Simulation summary

According to HSE12, Ni (Pm-3n) has a near-Fermi-level density of states (DOS, window half-width ≈ 0.2 eV) of 0.102 states/eV per atom, a spin polarization near the Fermi level of 99.99 % and a highest spin moment of any atom of 1.133 μB. When Ni (Fm-3m) is measured, the ordered moment is 0.62 μB (for Ni, neutron scattering). At the HSE06 hybrid DFT level, LaAu2Al (R-3m) shows a formation energy per atom of -0.73 eV atom⁻¹.